First-principles data

When a W-on-Mo substitution in Al5 Mo1 (P6_322) (1 in every 6 substituted) is calculated with DFT-HSE06, the ΔE_sub is 0.54 eV.
We ran r²SCAN+SOC on the (11-20) facet of Pd1 Se2 Sn1 (R-3m) (t_film = 5.9 Å) and found that its theoretical band gap is 0.00 eV.
We ran DFT-PBEsol on a neutral vacant Ta site in Ba1 K1 O6 Ta2 (Fm-3m) (30-site supercell) and found that its near-Fermi-level density of states (DOS, window half-width ≈ 0.4 eV) is 0.487 states/eV per atom.
When a neutral Ir-on-Cu antisite in IrCo3Ag3Cu (P-4m2) (32-atom cell) is calculated with DFT-PBEsol, the near-Fermi-level density of states (DOS, window half-width ≈ 0.4 eV) is 1.046 states/eV per atom, the degree of spin polarisation around EF is -59.01 %, the total spin magnetic moment of the cell is 25.37 μB and the largest local magnetic moment (spin contribution) is 1.874 μB.
When a Si-on-Mn substitution in C38-type manganese aluminum germanide (with 12.5% silicon) is calculated with PBEsol+DMFT, the maximum long-time d-shell magnetic moment in the paramagnetic phase is 1.629 μB and the maximum instantaneous local moment of a d shell is 2.394 μB.
We ran r²SCAN+SOC on neutral antisite Ru on the Zn sublattice in Cu3 Ru1 Zn4 (P4/mmm) (32-site supercell) and found that its near-Fermi-level density of states (DOS, window half-width ≈ 0.4 eV) is 0.395 states/eV per atom.
We ran PET-OMat-S (machine-learned potential) on Ge1 Si1 V1 (P3_112) and found that its incompressibility is 155 GPa.
When NiC2N2S2 (C2/m) is calculated with TASK, the largest local magnetic moment (spin contribution) is 1.493 μB. Experimentally, it has an ordered moment of 1.75 μB (for Ni, 1.5 K, neutron powder diffraction).
We ran DFT-r2SCAN on the (100) surface of Zn5Se2Te3 (Imm2) (8.3 Å film) and found that its ionization potential (IP) is 5.65 eV.
When La1 Pt2 Si1 Zn1 (P4/nmm) is calculated with DFT-r2SCAN, the lattice parameter a is 4.239 Å and the lattice constant c is 10.47 Å.
When the (010) facet of As1 Mg1 P1 Si1 (Cc) (t_film = 4.1 Å) is calculated with DFT-PBEsol, the ionization potential (IP) is 5.51 eV.
We ran rVV10 on a neutral vacant Ag site in Ag1 Bi1 Br2 S1 (Cmcm) (30-site supercell) (remark: doubtful) and found that its total spin magnetic moment of the cell is 0.367 μB and its largest local magnetic moment (spin contribution) is 0.045 μB.